Simulation summary

At the r²SCAN+D3 level, RbBi2 [Fd-3m] shows a ΔEf of -0.4 eV/atom.

At the r²SCANh level, α-Li3N shows a ΔEf of -0.4 eV/atom. Experimentally, it has a formation enthalpy of -164 kJ/mol.

According to DFT (PBEsol), Cs3As [P63cm] has a cell length a of 10.642 Å and a c-axis length of 11.068 Å. In experiments on Cs3As (P63cm), a = 10.783, c = 11.147 Å (single crystal, 293 K, single-crystal X-ray diffraction).

According to HISS, ε-FeSi [P213] (on the r2SCAN structure) has a calculated energy gap of 0.0 eV. Measurements on it find a band gap of 0.06 eV (cubic, approximate, below 100 K; gap closes at higher temperature).

At the RPBE level, Ti3Na2O7 [#11] (remark: without LO-TO splitting) shows an ω_max(Γ) of 853 cm⁻¹.

According to DFT (r2SCAN), rock-salt EuSe [Fm-3m] has a volume of 28 Å³ per atom. As measured, it has a volume of 29.66 Å³/atom (diffraction).

At the optB86b-vdW level, 1T-VSe2 [P-3m1] shows a C33 of 41.7 GPa, a C44 of 16.7 GPa and a C66 of 53.5 GPa.

At the QSGW with the vertex level, AlCaSiN3 [#9] (using the r²SCAN-relaxed structure) shows a calculated minimum vertical gap between the valence and conduction bands of 6.23 eV. Experiment gives AlCaSiN3 (orthorhombic, Cmc21) a band gap of 4.91 eV.